At the GFN1-xTB (tight binding) level, WMoS4 (space group R3m) (+1.5% biaxial strain in the (0001) plane) (remark: doubtful: it relaxed to a cell whose proportions differ from the given one's by over 8%) shows a mh* (harmonic average over directions) of 0.610 m₀, an E_strained − E_unstrained of 5.039 meV/atom and an average in-plane stress (tensile positive) of 3.060 GPa. At the rev-vdW-DF2 level, ordered WS₁.₇₅Se₀.₂₅ (space group P3m1, #156) (under uniaxial strain of -3% in the [11-20] direction) shows a mh* (harmonic average over directions) of 1.001 m₀, an E_strained − E_unstrained of 12.79 meV/atom and a uniaxial stress σ (positive in tension) of -7.619 GPa. At the WC level, MgHfO3 (space group C2/m) shows a mh* (harmonic average over directions) of 2.864 m₀. According to WC, AlAs ((001) plane strained biaxially by +1%) has a mh* (harmonic average over directions) of 0.221 m₀, an E_strained − E_unstrained of 1.464 meV/atom and an average in-plane stress (tensile positive) of 1.040 GPa. At the DFT (PBEsol) level, clinopyroxene MgGeO₃ (under uniaxial strain of +3.6% in the [001] direction) shows a mh* (harmonic average over directions) of 2.071 m₀, an E_strained − E_unstrained of 8.509 meV/atom and a uniaxial stress σ (positive in tension) of 7.269 GPa. According to DFT (PBE), Sc2InGa3N6 (space group P31m) (remark: doubtful) has a mh* (harmonic average over directions) of 0.873 m₀. At the DFT (PBE) level, calcite-type GaBO₃ ((0001) biaxial strain, ε∥ = +3%, ε⊥ = 0) (remark: doubtful) shows a mh* (harmonic average over directions) of 1.437 m₀ and an E_strained − E_unstrained of 23.82 meV/atom. According to PBE+D3(BJ), ZnSn3O4 (space group I4mm) (-1% uniaxial strain along [001]) has a mh* (harmonic average over directions) of 1.207 m₀, an E_strained − E_unstrained of 0.303 meV/atom and a uniaxial stress σ (positive in tension) of -0.356 GPa. According to DFT (PBEsol), CsLi₂CuO₂ (space group I4/mmm, #139) (remark: doubtful) has a mh* (harmonic average over directions) of 2.646 m₀. At the DFT (PBEsol) level, MgCdZnSe₃ (space group P3m1, #156) shows a mh* (harmonic average over directions) of 0.280 m₀, a Voigt–Reuss–Hill shear modulus of 17.89 GPa, a modulus of elasticity (Hill average) of 48.30 GPa, an elastic stiffness constant C11 of 81.94 GPa and an elastic stiffness constant C12 of 40.74 GPa. At the PBE+D3 level, SrLaGaO4 (space group I4mm) shows a mh* (harmonic average over directions) of 2.374 m₀. According to DFT (PBEsol), Zn₄HfSiO₈ (space group I-4, #82) (remark: doubtful) has a mh* (harmonic average over directions) of 3.675 m₀. According to r2SCAN meta-GGA, ordered Hf₀.₅Ti₀.₅O₂ (space group Pmmm, #47) has a mh* (harmonic average over directions) of 2.134 m₀. According to PW91, GaAlO₃ (space group R3c, #161) ((0001) plane strained biaxially by -1%) has a mh* (harmonic average over directions) of 1.447 m₀. At the PBE+D3(BJ) level, ordered W₀.₅Mo₀.₅S₁.₅Se₀.₅ (space group Cm, #8) ((100) plane strained biaxially by -3%) shows a mh* (harmonic average over directions) of 0.953 m₀, an E_strained − E_unstrained of 29.73 meV/atom and an average in-plane stress (tensile positive) of -9.170 GPa. At the DFT (PBE) level, AgHgAsTe3 (space group Cc) (remark: doubtful) shows a mh* (harmonic average over directions) of 0.351 m₀. At the DFT-LDA level, an isolated sheet of Ga₄N₃Cl₃ shows a mh* (harmonic average over directions) of 2.082 m₀. At the DFT (PBE) level, ScInGa₂O₆ (space group P-3m1, #164) shows a mh* (harmonic average over directions) of 2.148 m₀, a Voigt–Reuss–Hill shear modulus of 76.56 GPa, a modulus of elasticity (Hill average) of 200.1 GPa, an elastic stiffness constant C11 of 268.8 GPa and an elastic stiffness constant C12 of 136.1 GPa. According to DFT (PBEsol), CaMg₂Bi₂ (space group P-3m1, #164) (under uniaxial strain of +3% in the [0001] direction) has a mh* (harmonic average over directions) of 0.104 m₀, an E_strained − E_unstrained of 4.116 meV/atom and a uniaxial stress σ (positive in tension) of 1.573 GPa. In experiments on unstrained CaMg2Bi2 (P-3m1), the hole mass is 0.46 m_e (single crystal, density-of-states mass from room-temperature Seebeck and Hall data). At the DFT (PBE) level, ordered LiTa₀.₅Nb₀.₅O₃ (space group R3, #146) ([1-100] axis strained by +4.5%, remaining dimensions unchanged) (remark: doubtful) shows a mh* (harmonic average over directions) of 2.063 m₀. According to SCAN, an isolated sheet of WTe₂ (uniaxial strain εxx = +1.5%, x ∥ shortest lattice vector) has a mh* (harmonic average over directions) of 0.358 m₀, an E_strained − E_unstrained of 1.898 meV/atom and a uniaxial stress (tension positive) of 1.323 N/m. At the r2SCAN meta-GGA level, ordered Ga₀.₆Al₀.₄N (space group R3m, #160) ((0001) plane strained biaxially by +0.75%) shows a mh* (harmonic average over directions) of 0.573 m₀, an E_strained − E_unstrained of 1.816 meV/atom and an average in-plane stress (tensile positive) of 3.621 GPa. At the r2SCAN meta-GGA level, MgZnO2 (space group Pmc21) (+1.6% uniaxial strain along [100]) (remark: doubtful) shows a mh* (harmonic average over directions) of 1.084 m₀. According to DFT (PBE), HfWO5 (space group Pmn21) (-1% uniaxial strain along [001]) (remark: doubtful) has a mh* (harmonic average over directions) of 4.005 m₀.